Computed values

semi-Heusler copper manganese antimonide by r2SCAN -> largest atomic moment 4.20 μB, magnetisation 0.00 T, size of the spin polarisation at Fermi level 0.00 %, lead of parallel spins over the best other order -47 meV per magnetic atom; vs experiment: ordered moment = 3.9 μB (cubic half-Heusler, for Mn)
Fe1 Li1 Se2 (I-42d) by r2SCAN+rVV10 -> shear modulus 13 GPa, Young's modulus 35 GPa
B3 Y4 (Pmmm) by r2SCAN -> volume 20 Å³ per atom
Na3Os2Sb5 (Pc), no spin by r2SCAN -> volume 28 Å³ per atom
ScNi2Pd4 (Cmmm) by r2SCAN -> formation energy -0.5 eV per atom
Cs3(TeO3)I (P3) by HSE06 -> calculated band gap 4.9 eV
In2S3 (I41/amd) by r2SCANh -> magnetic moment 0.0 μB per atom
As4 Br2 O12 Sr3 (P-3) by r2SCAN+rVV10 -> bulk modulus 50 GPa